Within PET-OMAD-S (machine-learned potential), cuprite Cu₂O is found to have a cell volume per atom of 12.6 Å3/atom. Experiment gives it a volume of 12.96 Å³/atom (diffraction).

TiBiS₂ (P6̄m2, No. 187) was studied in GGA-PBEsol, where its cell volume per atom equals 21.0 Å3/atom.

PdCuZn₂ (Pmmn, No. 59) was studied in r²SCAN+SOC, where its cell volume per atom equals 13.3 Å3/atom.

Within GGA-PBEsol, Sc₃As₂S (P3̄m1, No. 164) (+2.4% biaxial strain in the (0001) plane) is found to have a cell volume per atom of 19.4 Å3/atom.

ordered In₀.₄Al₀.₆P (I4̄m2, No. 119) (at 2 GPa) was studied in DFT-LDA, where its cell volume per atom equals 21.3 Å3/atom.

Within MACE-MPA-0 (machine-learned potential), Y₂PdSn₃ (Cm, No. 8) is found to have a cell volume per atom of 24.6 Å3/atom.

Nb₂Mo (P4/mmm, No. 123) was studied in r²SCAN, where its cell volume per atom equals 17.1 Å3/atom.

Within PET-OMat-S (machine-learned potential), CaMg₂P₂ (P3̄m1, No. 164) (-2.4% uniaxial strain along [0001]) is found to have a cell volume per atom of 21.5 Å3/atom.